Crystal; Symmetry; Case; measured; Method; Remark; Result
monoclinic ZnAl2Se3S; Cm, no. 8; -; -; r2SCAN; -; electron band mass 0.23 m_0
trigonal Mg3ZnO4; P3m1, no. 156; -1% axial strain in the [0001] direction; -; LDA; -; theoretical Eg^dir 2.144 eV
orthorhombic Hg3Ag; Cmmm, no. 65; -; -; HSE06; -; theoretical VBM–CBM gap 0.00 eV
CsIrS2; R3m; -; -; PBEsol; -; θD^el 281.9 K
rhombohedral In2Al2AsSb3; R3m, no. 160; -; -; LAK; doubtful: it includes the strain energy of another functional's geometry; formation energy from the elements -0.27 eV per atom
β-beryllium oxide; -; uniaxial [001] strain of +1%, laterally clamped; -; PBEsol; -; "energy difference ΔE with respect to the unstrained lattice 0.791 meV atom⁻¹; uniaxial normal stress (compression negative) 4.521 GPa"
rhombohedral In3Al2P2Sb3; R3m, no. 160; ε_biax = +3% in the (0001) plane, all other strains zero; -; GAM; -; softest optical mode frequency at q = 0 (negative if unstable) 32.09 1/cm
Hf2ZrSnS8; C2/m; -; -; r2SCAN; doubtful: the gap is so narrow that the bands may be inverted; electron band mass 0.24 m_0
tetragonal RbMgP; P4/nmm, no. 129; -; -; r2SCAN; -; formation energy from the elements -0.78 eV per atom
tetragonal Cr5Al4Si; P4/mmm, no. 123; -; -; r2SCAN; -; "transverse sound velocity vt of the polycrystalline aggregate 3.648 km s⁻¹; θD^el 510.0 K"
RuAgCu2; Pmm2; -; -; HSE06; -; theoretical VBM–CBM gap 0.00 eV
rhombohedral YHfN2; R-3m, no. 166; -; -; r2SCAN; -; "DOS within ~0.2 eV of EF 0.214 states/eV per atom; Fermi-surface average of vF 9.099 10⁵ m/s; ħω_p (directional average) 6.399 eV; basal-plane Drude plasma energy ħω_p 6.201 eV; c-axis Drude plasma frequency 6.775 eV; direction-averaged ρλ 11.87 10⁻¹⁶ Ω m²"
tetragonal In3GaAl2As6; P-4m2, no. 115; -; -; PBEsol; without LO-TO splitting; top zone-centre optical mode 360 1/cm
orthorhombic Ca2NiP; Amm2, no. 38; -; -; r2SCAN; -; electron-phonon resistivity at 300 K 76.8 μΩ cm
orthorhombic tantalum nitride; Cmcm, no. 63; -; TaN (phase not stated): density 14.4 g/cm³; r2SCAN; -; "mass density 15.07 g/cc; avg. NN distance rNN 2.230 Å; a 2.897 Å; unit-cell edge length b 5.033 Å; c-axis lattice parameter 5.893 Å; mean distance d_avg of the 6 nearest atoms from the Ta site 2.231 Å"
monoclinic Sc8Si3C3; C2, no. 5; -; -; r2SCAN; -; "avg. distance from C to its 4 NNs 2.317 Å; avg. distance from Si to its 4 NNs 2.655 Å"
tetragonal silver lanthanum molybdate; I-4, no. 82; -; -; RS-DDH+SOC; -; theoretical VBM–CBM gap 4.43 eV
monoclinic Mg2La2Au2Si3Ge; C2, no. 5; -; -; HISS; -; theoretical VBM–CBM gap 0.00 eV
tetragonal KAuSe2; P4/mbm, no. 127; (100) in-plane biaxial strain of -1%; unstrained KAuSe2 (P4/mbm): highest zone-centre phonon 231 cm⁻¹ (far-infrared absorption); HISS; without LO-TO splitting; top zone-centre optical mode 247 1/cm
B19 MoPt; -; (010) in-plane biaxial strain of -2.4%; -; MEAM (force field); -; atomic volume 14.2 Å3/atom
tetragonal YHfAs; P4/nmm, no. 129; -; -; r2SCAN; -; electron-phonon resistivity at 300 K 37.7 μΩ cm
rhombohedral Mg2CdZnO4; R3m, no. 160; -; -; PBEsol+D3(BJ); -; atomic volume 10.2 Å3/atom
cubic germanium tetrafluoride; I-43m, no. 217; pressure: 6 GPa; -; PET-OMat-S+D3(BJ) (machine-learned potential); without LO-TO splitting; top zone-centre optical mode 728 1/cm
orthorhombic Pt5Pd; Cmmm, no. 65; shear strain of +3% between the [001] and [100] directions; -; r2SCAN; without LO-TO splitting; top zone-centre optical mode 203 1/cm